orthorhombic Mg4CdO5 (space group Immm, no. 71), (010)-oriented surface, 4.4 Å film | PBE | VBM depth below vacuum: 5.12 eV
1T-hafnium diselenide, freestanding sheet, 4 layers | PBE+D3(BJ) | VBM depth below vacuum: 5.44 eV
monoclinic SnGeS2Se2 (space group Pm, no. 6), freestanding sheet, 2 layers | PBEsol (remark: doubtful) | VBM depth below vacuum: 6.14 eV
trigonal LiBSe2 (space group P3m1, no. 156), (11-20)-oriented surface, 7.0 Å film | PBE | VBM depth below vacuum: 4.72 eV
3R-MoS2 (space group R3m), sheet, 1 layer | HSE06@PBE (remark: doubtful: the step to a band edge, which was taken from another method's bands, may not hold here) | VBM depth below vacuum: 6.13 eV [measured: MoS2 (2H monolayer, P63/mmc): ionisation energy 6.02 eV (monolayer, UPS)]
tetragonal MgZn4O5 (space group I4/mmm, no. 139), (110)-oriented surface, 8.5 Å film | PBEsol | VBM depth below vacuum: 5.01 eV
CuPt-ordered InGaSb2, (11-20)-oriented surface, 8.9 Å film | PBE+D3(BJ) | VBM depth below vacuum: 4.56 eV
orthorhombic SnSiO4 (space group Cmmm, no. 65), (010)-oriented surface, 16.1 Å film | PBE | VBM depth below vacuum: 6.96 eV
sodium chloride, (110)-oriented surface, 4.0 Å film | HSE06@PBE | VBM depth below vacuum: 7.58 eV [measured: NaCl (Fm-3m): ionisation energy 9 eV]
H3OCl, S on the O site in a sheet, 1 in 4 | PW91 (remark: doubtful) | VBM depth below vacuum: 7.80 eV
orthorhombic SnGeS2 (space group Pmc2_1, no. 26), freestanding sheet, 2 layers | HSE06@PBE (remark: doubtful) | VBM depth below vacuum: 5.19 eV
orthorhombic SiSn (space group Imm2, no. 44), (010)-oriented surface, 6.3 Å film, hydrogen-capped | LDA | VBM depth below vacuum: 4.35 eV